Calculated properties

Q: What does PBEsol give for ScNbSn4 in I422 (+0.75% equibiaxial strain in (110))?
A: The density of states within about 0.2 eV of the Fermi level is 0.750 states/eV per atom, the energy relative to the unstrained cell is 1.116 meV/atom and the mean in-plane stress, positive in tension is 1.079 GPa.

Q: What does GW (G₀W₀@PBE) give for RbMg2AsSe in I-4m2 (-1.5% biaxial strain in the (001) plane)?
A: The calculated smallest direct gap is 1.709 eV.

Q: What does SCAN give for ordered Sn0.5Ge0.5O in Cmc2_1 (remark: doubtful: it includes the strain energy of another functional's geometry)?
A: The formation energy is -1.2 eV/atom.

Task: estimate the PBEsol result for ordered Mg0.5Zn0.5Se in R-3m ([0001] axis strained uniaxially by +1%).
Answer: energy relative to the unstrained cell 0.824 meV/atom and uniaxial stress, positive in tension 1.115 GPa

Task: estimate the PET-OMat-S (machine-learned potential) result for ordered Ge0.875Si0.125 in Cmm2 (+1% equibiaxial strain in (001)).
Answer: volume 24 Å³/atom

Q: What does PBE give for HfTi2NbN4 in Pmm2?
A: The calculated band gap is 0.0 eV.

Q: What does PBE give for W3Ru3AlSi2 in P-62m (at 8 GPa)?
A: The volume is 14 Å³/atom.

Task: estimate the r2SCAN result for Ni4TiGeO8 in F-43m (remark: not the ground state).
Answer: formation energy -1.8 eV/atom

Q: What does PBEsol give for tetragonal K2SnCl6?
A: The formation energy is -1.5 eV/atom.
Experimentally, K2SnCl6 (Fm-3m) has a formation enthalpy of -1518 kJ/mol (single crystal, 298 K).

Q: What does PBEsol give for CuAl2 in I4/mmm?
A: The density is 4.555 g/cm³, the mean distance to the nearest neighbour is 2.608 Å, the lattice constant a is 2.751 Å, the lattice constant c is 11.32 Å and the mean distance from the Cu site to its 14 nearest neighbours is 2.832 Å.
In the lab, it shows a = 4.04 Å (θ' (tetragonal)). In the lab, CuAl2 (θ, tetragonal, I4/mcm) shows a density of 4.34 g/cm³.

Q: What does PBE+D3(BJ) give for ordered In0.5Ga0.5S0.5Se0.5 in R3m ([11-20] axis strained uniaxially by +1.5%) (remark: doubtful)?
A: The static dielectric constant is 10.

Q: What does HSE06 give for a 2D sheet of Hf2TiS3Se3 (+1% in-plane biaxial strain) (remark: doubtful)?
A: The ionization energy is 6.2 eV.

Q: What does r2SCAN give for Pb2NiWO6 in Fm-3m (-2% uniaxial strain along [001])?
A: The mean electron effective mass is 2.08 m_e.

Q: What does Tersoff (force field) give for ordered Si0.5Ge0.5 in P6_3mc (P63mc starting geometry)?
A: The bulk modulus is 86 GPa.

Task: estimate the PBE result for Ga2AlSb3 in I-4m2.
Answer: elastic Debye temperature 258.7 K

Q: What does LDA give for SnSi4C5 in R3m (+2% biaxial strain in the (10-10) plane, other dimensions held) (remark: doubtful: the gap is so narrow that the bands may be inverted)?
A: The hole mass (harmonic mean over directions) is 0.578 m_e.

Task: estimate the MACE-MPA-0 (machine-learned potential) result for GeSi2O6 in C2 ([001] axis strained uniaxially by -0.8%).
Answer: energy relative to the unstrained cell 0.247 meV/atom and uniaxial stress, positive in tension -0.730 GPa

Q: What does GFN1-xTB (tight binding) give for Ti5CN4 in R-3m (-1% biaxial strain in the (11-20) plane)?
A: The energy relative to the unstrained cell is 2.295 meV/atom and the mean in-plane stress, positive in tension is -4.237 GPa.

Q: What does PBEsol give for wurtzite MnO (ferromagnetic) (remark: doubtful)?
A: The formation energy is -1.2 eV/atom.
When MnO (Fm-3m) is measured, the formation enthalpy is -385.2 kJ/mol (powder, tabulated thermochemical value).

Q: What does PBE give for CoAg in R-3m?
A: The lattice constant a is 2.713 Å, the lattice constant c is 13.73 Å, the density is 9.492 g/cm³ and the mean distance to the nearest neighbour is 2.713 Å.

Q: What does MS2 give for Ge2N2O in Cmc2_1?
A: The calculated band gap is 3.1 eV.

Q: What does BKS (force field) give for fluorite SiO2?
A: The energy relative to the P213 structure is 741.5 meV/atom.

Q: What does LDA give for a 2D sheet of InSe?
A: The electron affinity is 4.9 eV.

Task: estimate the PBE+U result for Cd2CrPO6 in Cmcm.
Answer: formation energy -2.0 eV/atom